rSCAN run on Rb₄I₃BrF₄ (space group Amm2, no. 38) finished: calculated E_gap = 1.96 eV
DFT (LDA) run on HgTe (mercuric telluride) (space group P4₂/mnm, no. 136) finished: V/N = 35.5 Å³/atom; vs experimental value: HgTe (F-43m): volume = 34.01 Å³/atom (diffraction)
TM run on TaPd2 (space group I4/mmm) finished: formation enthalpy = -0.41 eV atom⁻¹
DFT (r2SCAN) run on vacancy-ordered double perovskite cesium titanium(IV) bromide finished: calculated smallest direct gap = 1.891 eV
DFT-PBEsol run on TiCo₂Al₂ (space group I4/mmm, no. 139), 4 GPa finished: lowest optical phonon frequency at Γ (imaginary shown as negative) = 169.0 cm^-1
DFT (r2SCAN) run on LaZn (space group Imma, no. 74) finished: bulk resistivity at room temperature = 60.0 uOhm cm
EAM (force field) run on Ti₂WNi (space group Immm, no. 71) finished: V/N = 15.8 Å³/atom
WC run on K₄NaAg₃O₄ (space group I-42m, no. 121) finished: formation enthalpy = -0.77 eV atom⁻¹
BEEF-vdW run on GaAl₂N₃ (space group Imm2, no. 44), 12 GPa finished: calculated smallest direct gap = 3.628 eV; vs experimental value: GaAl2N3 (alloy, P63mc): band gap = 4.87 eV (film, optical transmittance and reflectance)
DFT-PBEsol run on RuB (ruthenium monoboride) (space group I4₁md, no. 109) finished: phonon contribution to the basal-plane electrical resistivity at 300 K = 23.80 uOhm cm, phonon resistivity ρ_ph parallel to c at T = 300 K = 28.54 uOhm cm, electron-phonon coupling strength λ = 0.520, average distance an electron travels between collisions at 300 K = 4.469 nm
optPBE-vdW run on Ga₂GeTe (space group I-42d, no. 122) (remark: without LO-TO splitting) finished: highest-frequency Γ mode without LO–TO splitting = 272 cm^-1
DFT (r2SCAN) run on ordered Mg₀.₆Zn₀.₄O (space group I4/mmm, no. 139), 3 GPa finished: average κ_L at 300 K = 16.78 W/(m K), phonon thermal conductivity perpendicular to the c-axis at 300 K = 19.00 W/(m K), orientation-averaged phonon thermal conductivity at 300 K for isotopically pure material = 17.24 W/(m K)
DFT-PBEsol run on ordered MnCd₀.₅Hg₀.₅S₁.₅Se₀.₅ (space group Pm, no. 6) (remark: not the ground state) finished: K_0 = 61 GPa
OFR2 run on Sr₂AlNbO₆ (strontium aluminum niobate) (space group Fm-3m, no. 225) finished: V/N = 11.7 Å³/atom
HISS run on Cu2ZnGeTeS3 (space group Cm) finished: hole eff. mass (directional harmonic avg.) = 0.406 m0
hybrid DFT (HSE06) run on ordered BaAs₂.₂₅P₀.₇₅ (space group P1, no. 1) finished: V/N = 28.0 Å³/atom
HSE12s run on TaVPt₆ (space group Cmmm, no. 65), ε_biax = +2.4% in the (001) plane, all other strains zero finished: magnetization M = 0.24 μB/atom
PET-OMAD-S (machine-learned potential) run on NaCaP (space group P4/nmm, no. 129) finished: V/N = 27.6 Å³/atom
hybrid DFT (HSE06) run on Mg2Pb2Se3Te (space group Cm) finished: calculated E_gap = 1.55 eV
optB88-vdW run on FeO₄ (space group I-42m, no. 121), 6 GPa (remark: without LO-TO splitting) finished: highest-frequency Γ mode without LO–TO splitting = 946 cm^-1
SevenNet-0+D3(BJ) (machine-learned potential) run on ScSb2Se2S2Br (space group C2/m), -1% uniaxial strain along [010] finished: E_strained − E_unstrained = 0.434 meV per atom, longitudinal stress in uniaxial tension (+) or compression (−) = -0.582 GPa
DFT (r2SCAN) run on W₄NiGaC₂ (space group P-6m2, no. 187) finished: V/N = 12.9 Å³/atom
DFT (r2SCAN) run on HgZn3Te4 (space group R3m) (remark: doubtful) finished: κ_L,c(300 K) = 1.260 W/(m K)
hybrid DFT (HSE06) run on W₃Si₅Ge (space group C2, no. 5) finished: highest zone-center phonon frequency of the computed cell = 426.9 cm^-1, enthalpy of mixing ΔH_mix from the P6222 end members WSi₂ and WGe₂ = 15.52 meV per atom